LaMnSi (P4/nmm): theory against experiment

Lattice constant a: calculated: r2SCAN+D3(BJ) 3.957 Å; GGA-PBE 4.009 Å; GGA-PBEsol 3.982 Å | measured: 4.181 Å
Lattice constant c: calculated: GGA-PBE 7.802 Å; GGA-PBEsol 7.452 Å | measured: 7.388 Å
Net moment: calculated: revTPSS 0.623 μB/atom; GGA-PBE 0.623 μB/atom; r2SCAN+D3(BJ)+SOC 0.653 μB/atom; vdW-DF-cx 0.631 μB/atom; rSCAN 0.656 μB/atom; PBEsol+SOC 0.592 μB/atom; HSE 0 μB/atom; r²SCAN 0.622 μB/atom; r2SCAN+D3(BJ) 0.653 μB/atom; rev-vdW-DF2 0.596 μB/atom; AM05 0.584 μB/atom; rVV10 0.611 μB/atom; LDA 0.601 μB/atom; GGA-PBEsol 0.594 μB/atom | measured: 0.08 μB (saturation moment per atom, PbFCl type)